First-principles data

With HSE06, on the structure from r2SCAN+U, of the electrons alone, at long wavelengths, we obtain for As$_2$CuO$_6$ (C2/m) a birefringence of 0.152 and a refractive index of 1.980.
Calculations on AgAlGeSe$_4$ (I-4) with r2SCANh, of the electrons alone, at long wavelengths yield a birefringence of 0.020 and a refractive index of 2.540.
With r2SCAN, of the electrons alone, at long wavelengths, we obtain for O$_5$Sc$_2$Zr (Pnma) a birefringence of 0.056 and a refractive index of 2.292.
With r2SCAN, of the electrons alone, at long wavelengths, we obtain for InAlN2 (Pna21) a birefringence of 0.067 and a refractive index of 2.343.
Calculations on AlNbO$_4$ (P2/c) with HSE06, of the electrons alone, at long wavelengths yield a birefringence of 0.161 and a refractive index of 2.085.
With r2SCANh, of the electrons alone, at long wavelengths, we obtain for wurtzite ZnO (P63mc) a birefringence of 0.014 and a refractive index of 1.978. In the lab, it shows a size of the birefringence of 0.016 (zincite, at 589 nm, uniaxial positive) and a refractive index of 2.029 (wurtzite, 300 K, one of two principal indices).
Calculations on Mg$_2$Nb$_2$NiO$_8$ (C2/c) with HSE06, on the structure from r2SCAN+U, of the electrons alone, at long wavelengths yield a birefringence of 0.077 and a refractive index of 2.038.
Calculations on BaCa$_2$O$_{12}$Y$_6$ (P-6) with PBE0, of the electrons alone, at long wavelengths yield a birefringence of 0.028 and a refractive index of 1.926.
With PBE0, of the electrons alone, at long wavelengths, we obtain for ordered PbZr$_{0.5}$Ti$_{0.5}$O$_3$ (P4mm) a birefringence of 0.046 and a refractive index of 2.304. Experimentally, PbZr0.5Ti0.5O3 (alloy, P4mm) has a refractive index of 2.54 (film, ellipsometry at 633 nm).
With HSE06, of the electrons alone, at long wavelengths, we obtain for wolframite InO$_4$Ta a birefringence of 0.075 and a refractive index of 2.058.
With HSE06, on the structure from r2SCAN+U, of the electrons alone, at long wavelengths, we obtain for CuNiV4O12 (C2) a birefringence of 0.089 and a refractive index of 2.042.
Calculations on ordered Sr$_{0.25}$Ca$_{0.75}$HfO$_3$ (Pm) with r2SCANh, of the electrons alone, at long wavelengths yield a birefringence of 0.015 and a refractive index of 1.978.
With HSE06, of the electrons alone, at long wavelengths, we obtain for O$_{16}$Sr$_2$Zr$_7$ (R-3) a birefringence of 0.038 and a refractive index of 2.046.
Calculations on Mn$_3$O$_6$Te (R-3) with HSE06, on the structure from r2SCAN+U, of the electrons alone, at long wavelengths yield a birefringence of 0.011 and a refractive index of 1.940.
Calculations on GaGeO$_3$ (P-31m) with r2SCAN, of the electrons alone, at long wavelengths yield a birefringence of 0.077 and a refractive index of 1.926.
With HSEsol, of the electrons alone, at long wavelengths, we obtain for MgHgS2 (I-42d) a birefringence of 0.023 and a refractive index of 2.299.
Calculations on KLa$_2$NbO$_6$ (C2/m) with HSE06, of the electrons alone, at long wavelengths yield a birefringence of 0.036 and a refractive index of 1.911.
With r2SCAN0, of the electrons alone, at long wavelengths, we obtain for ordered Sr$_{0.5}$Ca$_{0.5}$O (P4/mmm) a birefringence of 0.001 and a refractive index of 1.796.
With r2SCAN0, of the electrons alone, at long wavelengths, we obtain for Ba$_3$O$_9$Sc$_4$ (R-3m) a birefringence of 0.043 and a refractive index of 1.966.
Calculations on ordered Mg$_{0.75}$Zn$_{0.25}$O (I4/mmm) with r2SCAN, of the electrons alone, at long wavelengths yield a birefringence of 0.021 and a refractive index of 1.845.
Calculations on ordered Mg$_{0.25}$Zn$_{0.75}$Se (I-42m) with HSEsol, of the electrons alone, at long wavelengths yield a birefringence of 0.000 and a refractive index of 2.374.
With r2SCANh, of the electrons alone, at long wavelengths, we obtain for Na2Nb4O11 (R3c) a birefringence of 0.023 and a refractive index of 2.239.
Calculations on AlLu$_3$O$_6$ (Cmc2$_1$) with r2SCAN, of the electrons alone, at long wavelengths yield a birefringence of 0.020 and a refractive index of 1.945.
Calculations on O$_4$VZr (P2/c) with HSE06, on the structure from r2SCAN, of the electrons alone, at long wavelengths yield a birefringence of 0.160 and a refractive index of 2.352.